Computed values

| Crystal | Space group | System | Theory | Remark | Electron effective mass [m_e] | measured |
|---|---|---|---|---|---|---|
| Li4CaN2 | I41/amd | - | DFT-PBE | - | 0.31 | - |
| ScNbO4 | I-4m2 | - | r²SCAN+rVV10 | doubtful | 0.51 | - |
| ordered Hg0.5Zn0.5S | Cm | - | GLLB-SC | - | 0.12 | - |
| AlGaS3 | C2/m | - | DFT-PBEsol | - | 0.60 | - |
| ordered Ba0.5Sr0.5TiO3 | P4mm | +3% (001) biaxial strain | DFT-PBEsol | - | 0.59 | - |
| K2Sn2O3 | I213 | - | WC | doubtful | 0.56 | - |
| SnSi5C6 | P3m1 | -1.6% biaxial strain in the (0001) plane | DFT-PBE | - | 0.51 | - |
| WSeTe | - | isolated sheet, uniaxially strained in-plane by -1%, normal to a shortest lattice vector | DFT-PBEsol | doubtful | 0.53 | - |
| In2GeSiO7 | Cm | -1% (010) biaxial strain | DFT (r2SCAN) | - | 0.32 | - |
| KLaO2 | R-3m | +3.6% (10-10) biaxial strain | DFT (LDA) | - | 0.80 | - |
| La5LuO9 | P3m1 | - | DFT-PBE | - | 2.06 | - |
| pyrite PtP2 | - | +1.5% (001) biaxial strain | DFT (r2SCAN) | - | 0.21 | - |
| Sr2TiGeO6 | Fm-3m | - | vdW-DF2 | doubtful | 1.63 | - |
| Na2MnZnSb2 | P-4m2 | - | DFT-PBE | - | 0.22 | - |
| ScGe2NbO8 | I-4 | +2% axial strain in the [001] direction | DFT-PBE | doubtful | 1.77 | - |
| TlReS4 | I4_1/amd | - | WC | - | 0.71 | - |
| ZnSn2O5 | Cmcm | - | DFT-PBEsol | - | 0.21 | - |
| tetragonal CsReO4 | I41/amd | - | DFT (r2SCAN) | - | 2.66 | - |
| NaCrSe2 | C2/m | P = 2 GPa | mBJ | not the ground state; doubtful | 0.99 | - |
| ordered W0.25Mo0.75S2 | Imm2 | -0.8% (010) biaxial strain | GFN1-xTB (tight binding) | doubtful: it relaxed to a cell whose proportions differ from the given one's by over 8% | 0.87 | - |
| ordered Hf0.75Zr0.25S1.5Se0.5 | Pm | - | optB86b-vdW | - | 0.47 | - |
| Ca2AlTaO6 | I4/m | P = 12 GPa | RPBE | - | 1.26 | - |
| Mg5Zn2Se7 | Immm | - | rSCAN | - | 0.40 | - |
| K2TaNbO6 | C2 | - | DFT (r2SCAN) | doubtful | 2.30 | - |
| ordered W0.5Mo0.5S2 | P-6m2 | - | DFT (LDA) | - | 0.53 | - |
| In2GaP2As | Imm2 | - | SCAN | - | 0.07 | - |
| Bi2S3 | Pnma | -1% axial strain in the [010] direction | DFT (LDA) | - | 0.43 | Bi2S3 (Pnma): electron mass 0.76 m_e (polycrystal, 3.4e+19 carriers per cm³, 295 K) |
| orthorhombic perovskite MgGeO3 | - | +1.5% axial strain in the [001] direction | DFT-PBEsol | - | 0.38 | - |
| cubic NaTaO3 | - | +3% (001) biaxial strain | DFT (LDA) | - | 0.39 | - |
| WMo2S4Se2 | Cm | +1.5% uniaxial strain along [010], other dimensions held | PBE+D3(BJ) | doubtful | 0.63 | - |
| BaAl2TiO6 | P4/mmm | - | DFT (LDA) | - | 0.90 | - |
| ordered In0.25Ga0.25Al0.5N | P3m1 | +1% [1-100] uniaxial strain, lateral dimensions fixed | DFT-PBEsol | - | 0.19 | - |